Calculated properties

claudetite I (arsenious oxide), two-dimensional structure, 2L | PBE+D3(BJ) | conduction band minimum below the vacuum level 2.1 eV
ordered Ta0.6Nb0.4(001) surface (C2/m), film thickness 15.4 Å | r2SCAN+rVV10 | work function 3.8 eV
Cd2PCl (P3m1), sheet, 1 layer | PBE+D3(BJ) | energy of cleavage 0.3 J/m²
RuIrPtNiAl4 (Pmmm) | PET-OMat-S (machine-learned potential) | arithmetic mean of the Voigt and Reuss shear moduli 85.02 GPa | modulus of elasticity (Hill average) 222.1 GPa | highest zone-center phonon frequency of the computed cell 426.4 1/cm | excess enthalpy over a mechanical mixture of Pmmm RuPt2NiAl4 and Pmmm RuIr2NiAl4 5.629 meV atom⁻¹ | Poisson's ratio (Voigt–Reuss–Hill average) 0.306 | vL (polycrystal) 5.483 km/s
L12 Ni3Pd (Pm-3m) | PBE | net magnetic moment μ 0.6 μB/atom; vs experiment: Ni0.75Pd0.25 (alloy, Fm-3m): saturation moment per atom = 0.59 μB
Cs4PdPtC4 (P-3m1), Ba_Cs (15-fold site), Ba doping level: 25% | PBE (remark: doubtful: the moment doesn't fit the electron count, so bands are partly filled on this k-mesh) | cell spin magnetic moment 0.767 Bohr magnetons | highest spin magnetic moment among all atomic sites 0.045 Bohr magnetons
ordered In0.5GaAl0.5O3 (Cm) | PBEsol | unit-cell edge length a 12.32 Å | cell length b 3.073 Å | length of lattice vector c 5.986 Å
BiInSb2Te6 (Cm), two-dimensional structure, 1 layer thick | PET-OMat-S (machine-learned potential) (remark: doubtful: it includes the strain energy of another functional's geometry) | ΔEf -0.2 eV/atom
La3YGe2I4 (Pm) | PBE+D3(BJ) | arithmetic mean of the Voigt and Reuss shear moduli 14.39 GPa | modulus of elasticity (Hill average) 36.19 GPa | highest zone-center phonon frequency of the computed cell 187.5 1/cm | excess enthalpy over a mechanical mixture of R-3m La2GeI2 and R-3m Y2GeI2 5.731 meV atom⁻¹ | Poisson's ratio (Voigt–Reuss–Hill average) 0.257
B2NAs (P-4m2), S_As, site fraction 1/8 | PBE | unit-cell edge length a 2.998 Å | length of lattice vector c 4.255 Å | average distance from the dopant site to its 4 nearest neighbors 1.936 Å | ΔV/V (per-atom volumes) -1.149 %
Ni, (111) film, about 10 Å thick, with Au for the outermost Ni | PBEsol (remark: doubtful) | substituent–host NN distance in the slab 2.842 Å
TaIrTe4 (Pmn21), sheet, 2 layers | LDA | work function 4.4 eV